Q: What does r2SCAN give for Ga4CdAs4Te (R3m) (remark: doubtful: the gap is so narrow that the bands may be crossed or inverted)?
A: The theoretical band gap is 0.03 eV.

Q: What does GLLB-SC give for chalcopyrite silver gallium telluride (+1.5% isotropic strain within the (110) plane)?
A: The theoretical band gap is 0.77 eV.
Experimentally, unstrained AgGaTe2 (chalcopyrite, I-42d) has a band gap of 1.32 eV (300 K).

Q: What does PBEsol+DMFT give for BaNi2P2 (I4/mmm) (+1.2% biaxial strain in the (001) plane)?
A: The theoretical band gap is 0.00 eV.
In experiments on unstrained BaNi2P2 (I4/mmm), the band gap is 0 eV (a metal, no gap).

Q: What does evGW0@r2SCAN give for Al2BP3 (P3m1) (under uniaxial strain of +3% in the [0001] direction)?
A: The theoretical band gap is 1.78 eV.

Q: What does LDA give for MnAgAu2S4 (I-42m)?
A: The theoretical band gap is 0.00 eV.

Q: What does HSE06 give for Hg2PdCu3 (P-3m1)?
A: The theoretical band gap is 0.00 eV.

Q: What does evGW0@PBEsol give for CdZnLi2Rb2Se4 (C222) (with the lattice vectors of Rb2Li2MgZnSe4)?
A: The theoretical band gap is 3.09 eV.

Task: estimate the PBEsol result for L12 CrPd3 (Pm-3m) (-1% uniaxial strain along [001]).
Answer: theoretical band gap 0.00 eV